When cubic potassium bismuthide (at 1.5 GPa) is calculated with MACE-MPA-0 (machine-learned potential), the volume is 37 Å³/atom. Experimentally, K3Bi (P63/mmc) at ambient pressure has a volume of 45.17 Å³/atom (diffraction).
When B2NP [P-4m2] is calculated with DFT (PBEsol), the volume is 9 Å³/atom.
When O3-NaRhO2 [R-3m] (+1% biaxial strain in the (0001) plane) is calculated with PBEsol on HSE06 bands + SOC, the electron mobility at 300 K (mean over directions) is 42.00 cm²/(V s), the electron mobility at 300 K (in the strained plane, on average) is 47.64 cm²/(V s) and the electron mobility at 300 K (normal to the strained plane) is 30.72 cm²/(V s).
We ran PET-OMat-S (machine-learned potential) on rock-salt tantalum carbide [Fm-3m] and found that its volume is 11 Å³/atom. Experimentally, it has a volume of 11.04 Å³/atom (diffraction).
We ran DFT-LDA on hexagonal lanthanum oxide [P-3m1] (at 7.5 GPa) and found that its calculated band gap is 3.7 eV. As measured, La2O3 (P-3m1) at ambient pressure has a band gap of 6.0 eV (indirect, approximate).
When VTa3N4 [P-6m2] is calculated with DFT (r2SCAN), the bulk modulus is 351 GPa.
We ran DFT (PBEsol) on NiAs-type palladium monotelluride and found that its phonon-limited resistivity at 300 K is 22 μΩ cm. In the lab, it shows a resistivity of 61.7 μΩ cm (NiAs-type hexagonal, single crystal, 300 K, four-probe resistivity).
When delafossite copper scandium oxide [R-3m] is calculated with PET-OMAD-S (machine-learned potential) (remark: without LO-TO splitting), the top optical phonon is 687 cm-1.
We ran DFT (PBE) on Cd2TiSnO6 [R3] and found that its mean electron mass is 0.32 m_e.
When ditantalum silicide [I4/mcm] is calculated with DFT (PBEsol), the energy of formation is -0.6 eV/atom. In experiments on Ta2Si (I4/mcm), the formation enthalpy is -30.7 kcal/mol (tetragonal).
When NaNGeO [R3m] is calculated with vdW-DF2, the volume is 19 Å³/atom.
We ran DFT-LDA on ordered Ta0.5Nb0.5C [P-6m2] and found that its energy of formation is -0.4 eV/atom.
When sphalerite-type cadmium telluride (+1% biaxial strain in the (001) plane) is calculated with PET-MAD-S 1.6 (machine-learned potential) (remark: without LO-TO splitting), the top optical phonon is 134 cm-1. In experiments on unstrained CdTe (F-43m), the highest zone-centre phonon is 141 cm⁻¹ (Raman scattering).
We ran DFT (PBEsol) on C54 titanium disilicide (-0.75% uniaxial strain along [010]) and found that its density of states within about 0.2 eV of the Fermi level is 0.362 states/eV per atom, its Drude plasma energy (mean over directions) is 5.179 eV, its resistivity times mean free path, ρλ (mean over directions) is 12.04 10⁻¹⁶ Ω m², its energy relative to the unstrained cell is 0.787 meV/atom and its uniaxial stress, positive in tension is -2.546 GPa. In the lab, unstrained TiSi2 (Fddd) shows a plasma energy of 4.2 eV (optical).
We ran DFT (PBE) on rock-salt CsBr [Fm-3m] and found that its shear modulus (Hill average) is 5.14 GPa, its Young's modulus (Hill average) is 13.25 GPa, its elastic constant C11 is 23.49 GPa, its elastic constant C12 is 3.89 GPa and its elastic constant C44 is 3.24 GPa. Experimentally, CsBr (Pm-3m) has a Young's modulus of 22 GPa. Experimentally, CsBr (cubic, Pm-3m) has a shear modulus of 8.8 GPa (293 K, polycrystal average from single-crystal data).
When NbRh3 [Pm-3m] is calculated with DFT (PBE), the bulk modulus is 250 GPa.